With rMS-RPBEl, we obtain for CdSe5Sn4 (I4/m) (under biaxial strain of -0.75% in the (001) plane) (remark: doubtful: the cells may differ in a second way, such as a distortion that only some of them made, so their differences needn't come from the stated change) a volume of 27 Å³/atom. With PET-OMat-S (machine-learned potential), we obtain for CaPdP (P63/mmc) (-1% biaxial strain in the (10-10) plane) a volume of 20 Å³/atom. Calculations on HgZn5Se2Te4 (P3m1) with PET-MAD-S 1.6 (machine-learned potential) yield a volume of 28 Å³/atom. Calculations on AlCu3Te4 (I-42m) with PET-OMAD-S (machine-learned potential) yield a volume of 26 Å³/atom. With HSE06+D3(BJ), we obtain for C17H10FN3O2 (P-1) (4.5 GPa) (remark: doubtful: the cell isn't fully relaxed) a volume of 8 Å³/atom. Experiment gives C17H10FN3O2 (P-1) at ambient pressure a volume of 10.26 Å³/atom (293 K, diffraction). With SOGGA, we obtain for AlPtRhRu (F-43m) a volume of 14 Å³/atom. Calculations on AlNi3Si2 (P4/mmm) (2.5 GPa) with GGA-PBEsol yield a volume of 11 Å³/atom. Calculations on CrFrSe2 (R-3m) with GGA-PBEsol yield a volume of 26 Å³/atom. Calculations on AgGa4Ni (P4/mmm) (-3% strain applied along the [001] axis) with BEEF-vdW yield a volume of 18 Å³/atom. Calculations on C8H12 (C2/c) (4 GPa) with rVV10 yield a volume of 7 Å³/atom. When C8H12 (C2/c) at ambient pressure is measured, the volume is 7.89 Å³/atom (133 K, diffraction). Calculations on AlCu4 (P213) with r2SCAN meta-GGA yield a volume of 12 Å³/atom. Calculations on Al6NiTi (C2) (-2.4% strain applied along the [100] axis) with r2SCAN+rVV10 yield a volume of 15 Å³/atom.